Simulation summary

Within HSE06 hybrid DFT, ordered Sn₁.₅Ge₀.₅C (space group Cm) is found to have a density of states within about 0.4 eV of the Fermi energy of 0.034 states/eV per atom. Within r²SCAN+SOC, rutile ruthenium dioxide (+1.5% strain along [100], no Poisson relaxation) is found to have a calculated VBM–CBM gap of 0.00 eV. In the lab, unstrained RuO2 (P42/mnm) shows a band gap of 0 eV (a metal, no gap). Within PBE0, AlB₂N₃ (space group Cm) (uniaxial [100] strain of -1%) is found to have a calculated VBM–CBM gap of 4.74 eV. MgScGa₆ (space group P4/mmm) was studied in MACE-MPA-0 (machine-learned potential), where its cell volume per atom equals 18.1 Å³ per atom. Within AM05, SrPdAl₃ (space group I4mm) is found to have a cell volume per atom of 20.5 Å³ per atom. Within GGA-PBEsol, Nb₂FeMn (space group Fm3̄m) is found to have a Debye temperature ΘD from the average sound velocity of 404.6 K. Within GGA-PBEsol, LiScNiGe (space group F4̄3m) (in the LiScNiSi lattice) is found to have a calculated direct band gap of 1.111 eV. Within r2SCAN meta-GGA, CaIn₂PbBr₆ (space group R3) (uniaxial [0001] strain of +1.5%) (remark: without LO-TO splitting) is found to have a top zone-centre optical mode of 180 cm-1.